Calculated properties

Crystal, Space group, experimental value, Theory, Incompressibility [GPa]
CuAuIn4, "P4/mmm, No. 123", -, PET-OMat-S (machine-learned potential), 53
SrF2, Pnma, "bulk modulus 74 GPa (powder, diamond-anvil X-ray diffraction)", r²SCAN, 75
ordered Rb0.5K0.5ZnF3, "Fm-3m, No. 225", -, GGA-PBEsol, 80
InGaSe2Te, Cm, -, optPBE-vdW, 26
NbRuMo2, "P4/mmm, No. 123", -, GGA-PBEsol, 263
Cu2CdSnS2TeSe, "P1, No. 1", -, MACE-MPA-0 (machine-learned potential), 50
MgTiRhGa, "F-43m, No. 216", -, GGA-PBEsol, 143
LiTlC, F-43m, -, PET-OMat-S+D3(BJ) (machine-learned potential), 88
CaLaAsS, "R3m, No. 160", -, GGA-PBEsol, 60
Ag2PbSnCl6, R3, -, HSE, 15
Sc2CuAg, "P4/mmm, No. 123", -, MACE-MPA-0 (machine-learned potential), 73
CaSn2Te3, "P-3m1, No. 164", -, GGA-PBEsol, 44
RhSn, "P63/mmc, No. 194", -, GGA-PBEsol, 151
NiB, Cmcm, -, r²SCAN, 276
Ba2Hg3Ga, "Pmm2, No. 25", -, GGA-PBEsol, 30
YAgS2, P2/m, -, PET-OMat-S (machine-learned potential), 55
KCs4CuO2Se, "P4/mmm, No. 123", -, GGA-PBEsol, 22
Hf2Ti2C, "P-3m1, No. 164", -, HSE, 132
KVCl6, "R-3, No. 148", -, PET-OMAD-S (machine-learned potential), 12
In3BN4, "P-43m, No. 215", -, SevenNet-0 (machine-learned potential), 149
ordered Hg0.6Zn0.4Te, "R3m, No. 160", -, Stillinger-Weber (force field), 47
In2GaP3, "Cmc21, No. 36", -, PET-MAD-S 1.6 (machine-learned potential), 69
Zn2HgSTe2, "Imm2, No. 44", -, MACE-MPA-0 (machine-learned potential), 45
WOI4, "I4/m, No. 87", -, vdW-DF-cx, 39
HfRh2Pd, P4/mmm, -, GGA-PBEsol, 231
Zr4S5Se3, Pm, -, rVV10, 37
ordered Hf0.75Zr0.25C, "Pmmm, No. 47", -, r²SCAN, 247
TiNbVW, "F-43m, No. 216", -, GGA-PBEsol, 196
ordered AlAs0.5P0.5, "C222, No. 21", -, GGA-PBEsol, 79
Ba2Ag5BiS6, C2/m, -, PET-MAD-S 1.6+D3(BJ) (machine-learned potential), 56
Ga6ScAlO12, "R-3, No. 148", -, GFN1-xTB (tight binding), 130
Ag5In, "P-6m2, No. 187", -, PET-MAD-S 1.6 (machine-learned potential), 71